With GAM, we obtain for P(Te) in Hf3Te (P1) (1/8 substitution) (remark: doubtful: it includes the strain energy of another functional's geometry) a substitution energy of -1.6 eV. Calculations on S(N) in Ta2CN (Cmc21) (1/8 substitution) with DFT-HSE06 (remark: doubtful: it includes the strain energy of another functional's geometry) yield a substitution energy of 0.9 eV. Calculations on CuCdGaS3 (Cm) with MVS yield a calculated band gap of 1.1 eV. With DFT-HSE06, we obtain for LiSeAsS(0 1 0) surface (Cm) (7.9 Å thick film) an ionization energy of 5.6 eV. Calculations on Ir(In)× (7-fold site) in Ir3In7 (Im-3m) (40 atoms/cell) with DFT-r2SCAN yield a mean outward shift of the defect site's first shell of neighbours of -0.093 Å and a largest shift of a host atom of 0.238 Å. With DFT-r2SCAN, we obtain for GeO2 (C2/m) a volume of 10 Å³/atom. Experiment gives GeO2 (P42/mnm) a volume of 9.20 Å³/atom (diffraction). Calculations on ordered TiBr0.5I2.5 (Amm2) with HSE06+D3(BJ) yield a calculated widest gap near the Fermi level of 1.598 eV, a calculated gap between filled and empty levels of 1.598 eV and a largest spin moment on one atom of 0.913 μB. With DFT-PBEsol, we obtain for C(N) (next to 4 Hf and 2 W) in HfW3N2 (P4mm) (1/8 substitution) a density of states within about 0.4 eV of the Fermi level of 0.352 states/eV per atom. With WC, we obtain for the (100) surface of Cs2CdGeTe4 (I-42m) (4.5 Å film) (remark: doubtful: it includes the strain energy of another functional's geometry) a surface energy of 0.2 J/m2. With MACE-MPA-0 (machine-learned potential), we obtain for Al(Si) in linzhiite (FeSi2) (1/36 substitution) a substitution energy of -0.1 eV. With r2SCAN+SOC, we obtain for PtNi3Ge2 (P4mm) a density of states within about 0.4 eV of the Fermi level of 0.274 states/eV per atom. Calculations on the (100) surface of Fe2Zr2CSi2 (C2/m) (4.0 Å film) with DFT-PBEsol yield a density of states within about 0.2 eV of the Fermi level of 0.885 states/eV per atom. Calculations on Pd3Cu (Pm-3m) with DFT-HSE06 yield a density of states within about 0.4 eV of the Fermi level of 0.656 states/eV per atom. Calculations on Vac(Zr)× in ZrSn2Se6 (P-3m1) (36 atoms/cell) with r2SCAN+D3(BJ) yield a calculated widest gap near the Fermi level of 0.379 eV and a calculated gap between filled and empty levels of 0.000 eV. With AM05, we obtain for TlCuHfS3 (Cmcm) a calculated widest gap near the Fermi level of 0.803 eV and a calculated gap between filled and empty levels of 0.803 eV. Calculations on Ti5Ni7 (P-3m1) with MEAM (force field) yield a volume of 13 Å³/atom. Calculations on a 2D sheet of TiSn2S6 (R-3) (2-layer slab) with DFT (LDA) (remark: doubtful: the cells may differ in a second way, such as a distortion that only some of them made, so their differences needn't come from the stated change) yield a calculated smallest direct gap of 0.586 eV. With HISS, we obtain for Li2EuGeS4(1 0 0) surface (I-42m) (16.2 Å thick film) a largest spin moment on one atom of 6.946 μB. With DFT-r2SCAN, we obtain for the (10-10) surface of MgZrAl (P-62m) (6.8 Å film) a work function of 3.9 eV. Calculations on Fe2Ni5(1 1 0) surface (C2/c) (8.0 Å thick film) with DFT-HSE06 yield a calculated band gap of 0.0 eV. Calculations on CuMgP2O7 (C2/c) with B1WC yield a calculated band gap of 2.7 eV. Calculations on PtTeS4 (P-1) with rVV10 yield a shear modulus (Hill average) of 17.20 GPa, a Young's modulus (Hill average) of 45.03 GPa and a Poisson's ratio (Hill average) of 0.309. Calculations on BeZn3Te4 (P-43m) with SCAN+rVV10 yield a volume of 26 Å³/atom. With r2SCAN+SOC, we obtain for Pb(Ir) in TaIrSi (Pnma) (1/8 substitution) a density of states within about 0.4 eV of the Fermi level of 0.403 states/eV per atom. With DFT-HSE06, we obtain for BaCoSi2 (Pmmn) (remark: doubtful: it includes the strain energy of another functional's geometry) an energy of formation of -0.3 eV/atom. Calculations on a (110) film of TiTaMoIr (about 9 Å thick) with DFT-PBEsol yield a lattice constant a of 4.432 Å, a lattice constant b of 6.268 Å, a mean distance to the nearest neighbour of 2.637 Å and a height between the outermost atoms of 6.605 Å. With DFT-r2SCAN, we obtain for Ga3B15P17O (P31m) a lattice constant a of 5.566 Å and a lattice constant c of 16.84 Å. With DFT-HSE06, we obtain for NaCuZrTe3(1 0 0) surface (Pnma) (14.7 Å thick film) an electron affinity of 3.4 eV. With DFT-r2SCAN, we obtain for Vac(In)× in La3IrIn3Sn2 (P31m) (27 atoms/cell) a mean outward shift of the defect site's first shell of neighbours of 0.042 Å and a largest shift of a host atom of 0.295 Å. With DFT-HSE06, we obtain for Ag7InSn2 (C2/m) a density of states within about 0.4 eV of the Fermi level of 0.265 states/eV per atom and an energy of mixing from Ag7Sn3 and Ag7In3 in the C2/m structure of 3.726 meV/atom. With PET-OMat-S (machine-learned potential), we obtain for Ga2Al2BAs5 (R3m) a lowest optical phonon at the zone centre (negative if imaginary) of 44.65 cm⁻¹. Calculations on Sc6As5Se(0 1 0) surface (C2/m) (11.5 Å thick film) with DFT-r2SCAN yield a work function of 4.0 eV.